Simulation summary

- Sc2Pt2Ga (Immm, orthorhombic): r2SCAN meta-GGA energy of formation -1.1 eV/atom
- Sc4Bi2N (I4/mmm, tetragonal): r2SCAN meta-GGA states at the Fermi level 0.63 per eV per atom
- ordered Ag2Te0.5Se2.5 (I4/m, tetragonal): HSE06 hybrid DFT calculated band gap 0.0 eV
- CeAuCd (P-62m, hexagonal): r2SCAN meta-GGA volume 25 Å³/atom; vs measured: volume 24.18 Å³/atom (diffraction)
- VMoNiIr (Pmmm, orthorhombic): r2SCAN meta-GGA bulk modulus 278 GPa
- YZrTe3 (P2_1/m, monoclinic): r2SCAN+rVV10 states at the Fermi level per eV per atom of its element (Y 4d) 0.075, states at the Fermi level per eV per atom of its element (Zr 4d) 0.42, states at the Fermi level per eV per atom of its element (Te 5s) 0.002, states at the Fermi level per eV per atom of its element (Te 5p) 0.033
- Ag3SbI2F6 (C2/m): r2SCAN shifted to the HSE06 gap refractive index at long wavelengths 1.87, electronic permittivity 3.49, refractive index at 589 nm 1.92, birefringence at long wavelengths 0.120, birefringence at 589 nm 0.135, Abbe number 21
- Li4GeSiO6 (C2, monoclinic): r2SCAN meta-GGA mean electron mass 0.68 m_e
- BaIrPdGe2 (I-4m2, tetragonal): r2SCAN meta-GGA plasma frequency 3.58 eV, rms Fermi velocity 4.69 ×10⁵ m/s, resistivity times mean free path 18.9 ×10⁻¹⁶ Ω m², lowest plasma frequency 2.48 eV, highest plasma frequency 4.02 eV, resistivity times mean free path along best axis 15.4 ×10⁻¹⁶ Ω m²
- C15H17CuN5O (P21): r2SCAN+rVV10 energy above hull 235 meV/atom, cohesive energy 4.81 eV/atom, density 1.65 g/cm³
- Ca3Pd4In7 (C2/m, monoclinic): r2SCAN meta-GGA mean Bader charge (Ca) 1.41 e, mean Bader charge (Pd) -1.08 e, mean Bader charge (In) 0.01 e
- NbSbF10 (P-1, triclinic): r2SCAN+rVV10 volume 14 Å³/atom; vs measured: volume 15.69 Å³/atom (diffraction)
- Th2Np2N7 (Fd-3m, cubic): r2SCAN shifted to the HSE06 gap refractive index at long wavelengths 3.09, electronic permittivity 9.53, refractive index at 589 nm 3.46, onset of direct absorption at 1 per μm 1.95 eV, calculated onset above band gap 0.47 eV, onset of direct absorption at 10 per μm 2.49 eV
- InNbTeO5(TeO3) (Pca21): HSE06 hybrid DFT calculated least direct gap 3.97 eV, calculated band gap with spin-orbit coupling 3.96 eV, calculated least direct gap with spin-orbit coupling 3.96 eV
- Y2Al3Si (Pmm2): r2SCAN meta-GGA unscreened plasma energy of free electrons 3.62 eV, least unscreened plasma energy over polarisations 3.02 eV, lowest plasmon 14.47 eV, plasmonic quality −ε1/ε2 at 633 nm 0.02, sunlight absorbed by an opaque piece 46 %, daylight through a 10 nm film 22 %
- Y8MgAg2 (C2/m, monoclinic): r2SCAN meta-GGA energy of formation -0.1 eV/atom
- ScZrNiCu (Amm2): r2SCAN meta-GGA unscreened plasma energy of free electrons 3.29 eV, least unscreened plasma energy over polarisations 3.00 eV, lowest plasmon 14.28 eV, plasmonic quality −ε1/ε2 at 633 nm 0.24, sunlight absorbed by an opaque piece 40 %, daylight through a 10 nm film 29 %
- La2ScGe2 (Immm, orthorhombic): r2SCAN meta-GGA electrons per atom (filled shells, Ge 4s) 1.4, band centre from the Fermi level (filled shells, Ge 4s) -8.22 eV, electrons per atom (filled shells, Ge 4p) 3.0, band centre from the Fermi level (filled shells, Ge 4p) -2.08 eV
- AgAu2Bi2 (P4/mbm, tetragonal): r2SCAN meta-GGA permittivity at 633 nm (ε1) -12, permittivity at 633 nm (ε2) 27
- CsSrScBr6 (P-31c, trigonal): r2SCAN+rVV10 mean Bader charge (Cs) 0.87 e, mean Bader charge (Sr) 1.59 e, mean Bader charge (Sc) 1.94 e, mean Bader charge (Br) -0.73 e
- CuSbTe (Pnma, orthorhombic): r2SCAN+rVV10 colour CIELAB (L*) 71, colour CIELAB (a*) 4, colour CIELAB (b*) -3, colour CIELAB (C*) 5
- ordered HfSb0.5As0.5 (P6_3/mmc, hexagonal): r2SCAN meta-GGA plasma frequency 2.56 eV, rms Fermi velocity 4.76 ×10⁵ m/s, resistivity times mean free path 39.2 ×10⁻¹⁶ Ω m², lowest plasma frequency 2.22 eV, highest plasma frequency 2.71 eV, resistivity times mean free path along best axis 35.2 ×10⁻¹⁶ Ω m²
- Li3VO4 (Pmn21): r2SCAN + SOC valence spin splitting 0.00 meV, conduction spin splitting 0.00 meV
- SrCaMg (Pnma, orthorhombic): r2SCAN meta-GGA nearest neighbours (Ca–Mg) 3.48 Å, nearest neighbours (Sr–Mg) 3.56 Å